## Ge3 Mn2 O18 Sr6 Ti1 [P3m1]
DFT (r2SCAN) results
maximum local moment m_max: 2.43 μB
energy by which FM order is favored over the best competing order: -51 meV per magnetic atom

## P4 Ta3 [Imm2]
DFT (r2SCAN) results
net spin moment: 0.04 Bohr magnetons per atom

## ThGe₂ (thorium digermanide) [Cmcm]
DFT (r2SCAN) results
ΔHf: -0.65 eV atom⁻¹

## Bi1 O2 S1 Sb1 [P2₁/m]
r²SCAN+D4 results
ΔHf: -1.07 eV atom⁻¹

## Ga1 O6 Y3 (110) [Cmc2₁]
DFT (r2SCAN) results
surface energy γ: 1.12 J/m2

## CsRbMo3Tc3Sb3Se3 [P21/m]
r²SCAN+rVV10 results
shear modulus of elasticity: 16 GPa
Young's modulus of elasticity: 41 GPa

## I1 O6 Rb3 Sr1 [C2/m]
DFT (r2SCAN) results
net spin moment: 0.00 Bohr magnetons per atom

## Mg2 O5 V1 [Pnnm]
r²SCAN+U results
shear modulus of elasticity: 39 GPa
Young's modulus of elasticity: 102 GPa

## Bi11 O42 Te4 W4 Y1 [P1]
r²SCAN+U results
net spin moment: 0.00 Bohr magnetons per atom

## Au6 Mg2 Pd17 Ti3 [R3̄m]
DFT (r2SCAN) results
atomic volume: 15.5 Å³/atom

## Nd₂Ir₂O₇ (neodymium iridate) [Fd3̄m]
r²SCANh results
remark: 4f levels left out
theoretical band gap: 0.51 eV
measured: band gap = 0.04 eV (pyrochlore, 5 K, optical conductivity)

## Si16 Ta7 W1 [F222]
DFT (r2SCAN) results
atomic volume: 14.3 Å³/atom

## B2 Be8 Cl5 F17 (010) [Pm]
DFT (r2SCAN) results
surface energy γ: 0.01 J/m2

## In1 Li1 Mg1 Te3 [Cc]
DFT (r2SCAN) results
ΔHf: -0.86 eV atom⁻¹

## LaOBr (lanthanum oxybromide) [P4/nmm]
an estimate of Ce³⁺'s light (PBEsol ΔSCF and a learned potential's force constants, scaled to measurement) results
predicted energy of the 5d–4f luminescence of Ce³⁺: 3.19 eV

## As4 Mg9 Te5 Zn2 [R3̄m]
G0W0 with spin-orbit coupling results
theoretical band gap: 1.60 eV